Calculated properties

Task: estimate the PET-OMAD-S (machine-learned potential) result for NbPtSi (Pnma).
Answer: atomic volume 15 Å^3/atom
In the lab, it shows a volume of 15.00 Å³/atom (diffraction).

Task: estimate the HSE06 hybrid DFT result for ordered GaP0.5Sb0.5 (Pmc21).
Answer: atomic volume 24 Å^3/atom

Q: What does r2SCAN meta-GGA give for RbGa2F7 (Cmmm)?
A: The atomic volume is 13 Å^3/atom.

Q: What does DFT (PBEsol) give for Nb4VC5 (C2/m)?
A: The atomic volume is 11 Å^3/atom.

Q: What does DFT (PBEsol) give for GeSiC2 (Ama2)?
A: The atomic volume is 14 Å^3/atom.

Task: estimate the DFT (PBEsol) result for CoCu2Al4 (Cm).
Answer: atomic volume 13 Å^3/atom

Task: estimate the PET-OMAD-S (machine-learned potential) result for Na3LaCl6 (R-3).
Answer: atomic volume 28 Å^3/atom

Q: What does DFT-LDA give for NaCuZnSnS4 (I-4)?
A: The atomic volume is 21 Å^3/atom.